First-principles data

Within PBE, CdZn5S5Se (No. 156) (-1% biaxial strain in the (11-20) plane) is found to have a volume of 21.4 Å³/atom.
Within SevenNet-0 (machine-learned potential), cubic perovskite cesium thallium trichloride (No. 225) (-3% uniaxial strain along [111]) is found to have a volume of 36.1 Å³/atom.
Na5Mn6O12 (No. 1) was studied in PBE+U, where its volume equals 11.6 Å³/atom.
YScO3 (P3m1) was studied in MACE-MPA-0 (machine-learned potential), where its volume equals 12.7 Å³/atom.
RuAl (ruthenium monoaluminide) (No. 187) was studied in PET-OMat-S (machine-learned potential), where its volume equals 14.1 Å³/atom. Experimentally, RuAl (Pm-3m) has a volume of 13.39 Å³/atom (diffraction).
Within LDA, WMoGeSi3 (P4mm) (+2% biaxial strain in the (001) plane) is found to have a volume of 14.0 Å³/atom.
Within PBEsol, HfPdSi2 (No. 26) is found to have a volume of 15.8 Å³/atom.
TaNb2P3 (No. 9) was studied in PET-OMAD-S (machine-learned potential), where its volume equals 15.5 Å³/atom.
Within PBEsol, MgZnSn2O6 (No. 146) (at 4 GPa) is found to have a volume of 11.1 Å³/atom.
Ga2Al2SbAs3 (No. 42) was studied in PBEsol, where its volume equals 24.4 Å³/atom.
Within PBE, monoclinic cobalt monogermanide is found to have a volume of 13.4 Å³/atom.
Within PBEsol, Mg2SiGeN4 (No. 7) is found to have a volume of 11.2 Å³/atom.
Within PBE, In3Ga2P5 (No. 119) (+1.2% uniaxial strain along [100]) is found to have a volume of 24.3 Å³/atom.
Within MACE-MPA-0 (machine-learned potential), Ag9InSnBi (No. 38) (-0.75% uniaxial strain along [100]) is found to have a volume of 20.0 Å³/atom.
YCrO3 (yttrium orthochromite) (No. 221) was studied in PBEsol (remark: not the ground state), where its volume equals 10.7 Å³/atom.
HfV2H4 (No. 88) was studied in MACE-MPA-0 (machine-learned potential), where its volume equals 8.2 Å³/atom.